With r2SCAN meta-GGA, we obtain for garnet-type Cd3Ga2Ge3O12 an incompressibility of 156 GPa.

Calculations on Ag2TiTeO6 (space group R3) with HSE06 hybrid DFT yield a computed band gap of 2.5 eV.

Calculations on Ca9Fe2N8 (space group C2/m) with r2SCAN meta-GGA yield a density ρ of 2.98 g cm⁻³, an energy above the convex hull of competing phases of 63 meV atom⁻¹ and a crystal binding energy relative to isolated atoms of 4.38 eV atom⁻¹.

Calculations on Pt3Ge (space group R-3) with r2SCAN meta-GGA yield a density ρ of 16.97 g cm⁻³, an energy above the convex hull of competing phases of 131 meV atom⁻¹, a crystal binding energy relative to isolated atoms of 5.42 eV atom⁻¹ and a DOS(E_F) of 0.60 per eV per atom.

Calculations on NaBa24N8F23 (space group Cm) with r2SCANh yield a computed band gap of 0.7 eV.

Calculations on BiCu2O4 (space group I41/a) with r2SCAN+U+rVV10 yield a formation enthalpy of -1.0 eV atom⁻¹.

With vdW-DF-cx, we obtain for NbSiSb (space group P4/nmm) a formation enthalpy of -0.5 eV atom⁻¹.

With GGA-PBEsol, we obtain for a C49 TiSi2(131) slab (space group Cmcm) a WF of 4.5 eV. In the lab, TiSi2 (Fddd) shows a work function of 3.95 eV.

Calculations on Na2Yb2Th5 (space group P-3m1) with r2SCAN+rVV10 yield a formation enthalpy of 0.1 eV atom⁻¹.

Calculations on a Li3Al2H9(10-10) slab (space group P63/m) with band alignment in G0W0 (on r2SCAN's bands) yield an ionisation potential of the most stable crystal face from one-shot GW of 7.13 eV and a one-shot GW electron affinity at the most stable facet of 0.76 eV.

With GGA-PBEsol, we obtain for Hf4TaN4H (space group I4/m) a shear modulus of 161 GPa and an elastic modulus of 403 GPa.

With r2SCAN+U, we obtain for MgCdFe15Ge7O32 (space group R3m) a formation enthalpy of -1.7 eV atom⁻¹.

Calculations on Sr3SnSe2S2 (space group P31) with G0W0 with spin-orbit coupling yield a computed band gap of 2.2 eV.

Calculations on a Ni2Ga2Al(02-21) slab (space group P-3m1) (non-spin-polarized) with GGA-PBEsol yield a WF of 4.3 eV.

Calculations on a Co3Al3Si(01-12) slab (space group R-3m) with r2SCAN meta-GGA yield a surface formation energy of 2.0 J/m^2.

With r2SCAN+rVV10, we obtain for TlPO4 (space group Pnma) a net magnetization of 0.0 μ_B/atom.

Calculations on Ta8CoSiSb4H2 (space group I422) (face: (0 0 1)) with r2SCAN, with faces that a learned potential relaxed and DFT didn't yield a nanoparticle formation energy ΔE_f at a size of 5 nm, using slab models relaxed only with a machine-learned interatomic potential of 0.227 eV atom⁻¹.

Calculations on SiOS (space group C2) with r2SCAN meta-GGA yield a density ρ of 1.95 g cm⁻³, an energy above the convex hull of competing phases of 64 meV atom⁻¹ and a crystal binding energy relative to isolated atoms of 5.31 eV atom⁻¹.

With r2SCAN meta-GGA, we obtain for a Ba3SrGe2(100) slab (space group P21/m) a non-dissociative NH3 adsorption energy with the r2SCAN functional of -0.58 eV.

Calculations on Magnéli phase Ti9O17 with r2SCAN meta-GGA yield a shear modulus of 100 GPa and an elastic modulus of 258 GPa.

Calculations on a Ba5SrMg2Si4O16(101) slab (space group C2/m) with r2SCAN meta-GGA yield a surface formation energy of 0.8 J/m^2.

Calculations on NaBeN (space group I41/acd) with r2SCAN meta-GGA yield a formation enthalpy of -0.7 eV atom⁻¹.

With r2SCAN meta-GGA, we obtain for a RbCu2PaS4(010) slab (space group Ama2) an ionization energy of 4.2 eV.

Calculations on HfMoB2C (space group P-6m2) with r2SCAN meta-GGA yield a shear modulus of 184 GPa and an elastic modulus of 454 GPa.

Calculations on a WC-type MoC(0001) slab (slab: large) with r2SCAN meta-GGA yield a H2O adsorption energy (r2SCAN) of -1.28 eV, a NH3 adsorption energy (r2SCAN) of -1.68 eV and an E_ads(H2O) − E_ads(NH3) (r2SCAN) of 0.41 eV.

Calculations on a GaVO4(01-12) slab (space group P3121) with r2SCAN meta-GGA yield a non-dissociative CH4 adsorption energy with the r2SCAN functional of -0.12 eV.

With r2SCAN meta-GGA, we obtain for CuMgZnAlS4 (space group I-4) a V/N of 20 Å³/atom.

Calculations on a Sc5Te4Se4(101) slab (space group P1) with r2SCAN+rVV10 yield a surface formation energy of 0.6 J/m^2.

Calculations on LiAlSi2As4 (space group P-42c) with r2SCAN meta-GGA yield a density ρ of 3.74 g cm⁻³, an energy above the convex hull of competing phases of 30 meV atom⁻¹ and a crystal binding energy relative to isolated atoms of 3.60 eV atom⁻¹.

Calculations on tetragonal SrHfO3 with r2SCAN meta-GGA yield a depth of the in-gap state of the self-trapped hole of 1.56 eV and an E_ST(h⁺) of 0.49 eV.

Calculations on chalcopyrite AgInTe2 with HSE06+D3 yield a computed band gap of 1.1 eV. Measurements on it find a band gap of 0.96 eV.

With r2SCAN+U+rVV10, we obtain for Ni2SiO4 (space group Fd-3m) an incompressibility of 230 GPa. Experiment gives Ni2SiO4 (Fd-3m) a bulk modulus of 223 GPa (powder X-ray diffraction under hydrostatic pressure).